## AlAsO4 (aluminum orthoarsenate) (I4_1md)
r²SCAN results
volume: 9.0 Å³/atom
experiment: AlAsO4 (P3121): volume = 13.66 Å³/atom (diffraction)